Computed values

Th2FeP2 (space group P63/mmc) was studied in r²SCAN+rVV10 (remark: the magnetic order is undecided), where its maximum on-site magnetic moment equals 1.98 Bohr magnetons, its net magnetization equals 0.16 T, its absolute value of the spin polarization at EF equals 35 % and its energy by which FM order is favored over the best competing order equals 2.6 meV per magnetic atom. Within r2SCAN, MnCo2PdN (space group P42/mmc) is found to have a maximum on-site magnetic moment of 3.18 Bohr magnetons, a net magnetization of 1.53 T, an absolute value of the spin polarization at EF of 49 % and an energy by which FM order is favored over the best competing order of 55 meV per magnetic atom. VCo (space group Pm-3m) was studied in r2SCAN, where its maximum on-site magnetic moment equals 1.56 Bohr magnetons, its net magnetization equals 0.95 T, its absolute value of the spin polarization at EF equals 63 % and its energy by which FM order is favored over the best competing order equals 77.5 meV per magnetic atom. IrTeO6 (space group R-3) was studied in r2SCAN, where its maximum on-site magnetic moment equals 0.92 Bohr magnetons, its net magnetization equals 0.00 T, its absolute value of the spin polarization at EF equals 0.0 % and its energy by which FM order is favored over the best competing order equals -74 meV per magnetic atom. Within r2SCAN, Mn3As2 (space group P-4m2) is found to have a maximum on-site magnetic moment of 3.94 Bohr magnetons, a net magnetization of 0.00 T, an absolute value of the spin polarization at EF of 0.0 % and an energy by which FM order is favored over the best competing order of -365 meV per magnetic atom. As measured, Mn3As2 (C2/m) has an ordered moment of 4.48 μB (for Mn, give or take 0.13, the largest of four Mn sites, at 3 K, by neutron diffraction, on a powder) and a saturation moment per atom of 0.1938 μB (magnetometry). Within r2SCAN, TlMnSe2 (space group I-4m2) is found to have a maximum on-site magnetic moment of 3.92 Bohr magnetons, a net magnetization of 0.44 T, an absolute value of the spin polarization at EF of 100 % and an energy by which FM order is favored over the best competing order of 18 meV per magnetic atom. Cs3MoF6 (space group R-3m) was studied in PBE, where its maximum on-site magnetic moment equals 1.69 Bohr magnetons, its net magnetization equals 0.09 T and its energy by which FM order is favored over the best competing order equals 0.0 meV per magnetic atom. Within HSE06, double perovskite Ba2CoWO6 is found to have a maximum on-site magnetic moment of 2.66 Bohr magnetons and a net magnetization of 0.00 T. In experiments on it, the ordered moment is 2 μB (for Co, at 2 K, by neutron diffraction, on a powder) and the saturation moment per atom is 0.21 μB (in a saturating field, 1.6 K, pulsed-field magnetization). Within r²SCAN+U, BaFe2O4 (space group C2) is found to have a maximum on-site magnetic moment of 3.66 Bohr magnetons, a net magnetization of 0.00 T and an energy by which FM order is favored over the best competing order of -314 meV per magnetic atom. Experiment gives BaFe2O4 (Cmc21) an ordered moment of 4.58 μB (for Fe). Within r²SCAN+rVV10, CuNiS4 (space group P21/c) is found to have a maximum on-site magnetic moment of 1.19 Bohr magnetons, a net magnetization of 0.00 T, an absolute value of the spin polarization at EF of 0.0 % and an energy by which FM order is favored over the best competing order of -29 meV per magnetic atom. Within r2SCAN, Rb3CoS3 (space group P63/m) (remark: the magnetic order is undecided) is found to have a maximum on-site magnetic moment of 2.52 Bohr magnetons, a net magnetization of 0.18 T and an energy by which FM order is favored over the best competing order of 0.0 meV per magnetic atom. Within r²SCAN+U, MnVF4 (space group P2) is found to have a maximum on-site magnetic moment of 4.26 Bohr magnetons, a net magnetization of 0.00 T and an energy by which FM order is favored over the best competing order of -16.4 meV per magnetic atom. Co7Pt (space group P4/mmm) was studied in r2SCAN, where its maximum on-site magnetic moment equals 2.09 Bohr magnetons, its net magnetization equals 1.74 T, its absolute value of the spin polarization at EF equals 60 % and its energy by which FM order is favored over the best competing order equals 71.1 meV per magnetic atom. BaFeN2 (space group Cmce) was studied in r2SCAN, where its maximum on-site magnetic moment equals 2.51 Bohr magnetons, its net magnetization equals 0.00 T and its energy by which FM order is favored over the best competing order equals -163 meV per magnetic atom. Within r2SCAN, K2NiSb2 (space group Cmmm) is found to have a maximum on-site magnetic moment of 0.31 Bohr magnetons, a net magnetization of 0.00 T, an absolute value of the spin polarization at EF of 0.0 % and an energy by which FM order is favored over the best competing order of -10 meV per magnetic atom. Within r2SCAN, Hf2MnCu (space group P4/mmm) is found to have a maximum on-site magnetic moment of 3.31 Bohr magnetons, a net magnetization of 0.32 T, an absolute value of the spin polarization at EF of 32 % and an energy by which FM order is favored over the best competing order of 15 meV per magnetic atom. BaNiS2 (space group P4/nmm) was studied in r2SCAN, where its maximum on-site magnetic moment equals 1.09 Bohr magnetons, its net magnetization equals 0.00 T, its absolute value of the spin polarization at EF equals 0.0 % and its energy by which FM order is favored over the best competing order equals -48.5 meV per magnetic atom. CrVO4 (space group Pnc2) was studied in r2SCAN, where its maximum on-site magnetic moment equals 2.30 Bohr magnetons, its net magnetization equals 0.60 T and its energy by which FM order is favored over the best competing order equals 13 meV per magnetic atom. In experiments on CrVO4 (CrVO4 type, Cmcm), the ordered moment is 2.1 μB (for Cr, neutron diffraction). La2CuTcO6 (space group P21/c) was studied in r²SCAN+rVV10, where its maximum on-site magnetic moment equals 1.57 Bohr magnetons, its net magnetization equals 0.00 T and its energy by which FM order is favored over the best competing order equals -120.6 meV per magnetic atom. MnFeCl4 (space group P21212) was studied in r2SCAN, where its maximum on-site magnetic moment equals 4.40 Bohr magnetons, its net magnetization equals 0.00 T and its energy by which FM order is favored over the best competing order equals -56 meV per magnetic atom. Within r2SCAN, Cr3AlB2 (space group Pmm2) is found to have a maximum on-site magnetic moment of 3.18 Bohr magnetons, a net magnetization of 0.00 T and an absolute value of the spin polarization at EF of 0.0 %. Within PBE, Mn5Ge3C (space group P63/mcm) is found to have a maximum on-site magnetic moment of 2.09 Bohr magnetons, a net magnetization of 1.07 T, an absolute value of the spin polarization at EF of 2 % and an energy by which FM order is favored over the best competing order of 16 meV per magnetic atom. KSrCuMoO6 (space group F-43m) was studied in r2SCAN, where its maximum on-site magnetic moment equals 0.98 Bohr magnetons, its net magnetization equals 0.00 T and its energy by which FM order is favored over the best competing order equals -138.7 meV per magnetic atom. Ba4Fe3SnO12 (space group Im-3) was studied in r2SCAN, where its maximum on-site magnetic moment equals 3.07 Bohr magnetons, its net magnetization equals 0.54 T, its absolute value of the spin polarization at EF equals 100 % and its energy by which FM order is favored over the best competing order equals 10 meV per magnetic atom.